Computed values

monoclinic Ga2S3 by r²SCAN -> volume 22 Å³/atom; vs experiment: volume = 21.34 Å³/atom (294 K, diffraction)
D022-MgAl3 by GGA-PBEsol -> volume 17 Å³/atom
farringtonite Mg3(PO4)2 (P21/c, no. 14), (011)-oriented surface by r²SCAN -> ionization energy 7.2 eV
YCo2B6 (Immm, no. 71) by r²SCAN -> shear modulus 150.8 GPa, Young's modulus 374 GPa